r2SCAN gives BaSrMg2S4 (Cm) a volume of 25.2 Å³/atom.

r²SCAN+rVV10 predicts that Ba3Sc2H2O5 (I4/mmm) has a volume of 16.5 Å³/atom.

r2SCAN gives Li2PdH3 (Immm) a volume of 9.1 Å³/atom.

r²SCAN+rVV10 gives Sr3GeN (Cmcm) a volume of 26.7 Å³/atom.

r2SCAN predicts that K2NiF6 (Fm-3m) has a volume of 14.4 Å³/atom.

r2SCAN gives SrAg5In (I-4m2) a volume of 21.0 Å³/atom.

r2SCAN predicts that sillenite-type Bi12TiO20 has a volume of 16.2 Å³/atom. Experimentally, it has a volume of 16.09 Å³/atom (293 K, diffraction).

r2SCAN gives TaN (P6_3/mmc) a volume of 10.6 Å³/atom. As measured, TaN (P63/mmc) has a volume of 9.89 Å³/atom (diffraction).

r2SCAN gives LuSBr (R-3m) a volume of 27.7 Å³/atom.

r2SCAN gives TiWC2 (P6_3/mmc) a volume of 10.5 Å³/atom.

r²SCAN+rVV10 predicts that AgZn2GaTe4 (I-4) has a volume of 29.1 Å³/atom.

r²SCAN+rVV10 predicts that Zr5InSb2 (I4/mcm) has a volume of 22.1 Å³/atom.

r²SCAN+rVV10 gives Ca2Mn4As3P (P-3m1) a volume of 20.8 Å³/atom.

r2SCAN predicts that LiP2 (C2/m) has a volume of 19.8 Å³/atom.

r2SCAN predicts that CaZn2Al2 (I4/mmm) has a volume of 19.0 Å³/atom.

r²SCAN+rVV10 gives NaHS (R3m) a volume of 16.6 Å³/atom.

r2SCAN predicts that AuScO2 (P63/mmc) has a volume of 13.8 Å³/atom.

r²SCAN+rVV10 gives CH3NH3SnBr3 (Pm) a volume of 16.6 Å³/atom.

rev-vdW-DF2 predicts that TaBr2F2 (Immm) has a volume of 21.7 Å³/atom.

PBEsol predicts that NaSi2BO6 (P4_3) has a volume of 11.6 Å³/atom.

r2SCAN gives KNaV2O6 (C2/c) a volume of 14.8 Å³/atom. Measurements on it find a volume of 15.07 Å³/atom (296 K, diffraction).

r2SCAN gives PbP (I4mm) a volume of 25.0 Å³/atom.

r2SCAN gives Na2BaOsH6 (F-43m) a volume of 12.2 Å³/atom.

HSE06 predicts that NaI2O4F3 (C2/m) has a volume of 16.4 Å³/atom.

r2SCAN gives CaTi2N3 (Pmmn) a volume of 11.7 Å³/atom.

r2SCAN predicts that Ni2BeSi2 (P-3m1) has a volume of 11.2 Å³/atom.

r2SCAN gives HgGeTeO6 (P312) a volume of 12.4 Å³/atom.

r²SCAN+D4 predicts that TaNbO5 (Cc) has a volume of 11.9 Å³/atom.

r²SCAN+rVV10 gives CoNbTe2 (Cmce) a volume of 22.7 Å³/atom. In the lab, it shows a volume of 22.05 Å³/atom (diffraction).

PBEsol predicts that Li2CuSi2 (I41/amd) has a volume of 13.6 Å³/atom.

r2SCAN gives MgNiZnSn (F-43m) a volume of 16.1 Å³/atom.

r²SCAN+rVV10 predicts that K2PdF6 (P-3m1) has a volume of 14.0 Å³/atom. As measured, K2PdF6 (P-3m1) has a volume of 14.68 Å³/atom (diffraction).